Calculated properties

Compound, Symmetry, lab value, Method, Remark, Result
Li13I17, Fmm2, -, HSE06, -, computed direct band gap 2.89 eV
2H-WS2, P63/mmc, "smallest direct gap 1.97 eV (roughly, as the A exciton's energy, at an unstated temperature, by spectroscopic ellipsometry, on exfoliated multilayer flakes)", HSE06, -, computed direct band gap 2.28 eV
NaHoF4, P4/nbm, -, r2SCAN0, 4f levels left out, computed direct band gap 10.56 eV
NiSnO3, R3c, -, r2SCAN+U, -, computed direct band gap 2.13 eV
KCuTe2Se2, P212121, -, HSE06, -, computed direct band gap 1.47 eV; computed E_g (with SOC) 1.34 eV
Ga2AlAs3, P3m1, -, HSEsol, -, computed direct band gap 1.67 eV; computed E_g (with SOC) 1.56 eV; density 4.84 g/cm^3; energy relative to the most stable decomposition products 2 meV/atom
MnFe2TiO6, R3, -, r2SCAN+U, -, computed direct band gap 1.95 eV
BaCdZnSb2, Pnma, -, HSE06+D3, -, computed direct band gap 0.43 eV